Computed values

At the PBEsol level, Cd substituting for Sc (site 4 of 4) in Sc4InAlN6 in Cm (12.5% Cd) shows an a-axis lattice constant of 16.41 Å, a unit-cell parameter b of 3.161 Å, a unit-cell edge length c of 5.407 Å, an average nearest-neighbor distance at the 6-coordinate dopant site of 2.328 Å and a change in average atomic volume of 1.305 %.

As measured, WMoS4 (alloy, P63/mmc) has a smallest direct gap of 1.85 eV (photoluminescence). At the HSE06@PBE level, WMoS4 in Pm shows a computed lowest direct bandgap of 2.090 eV.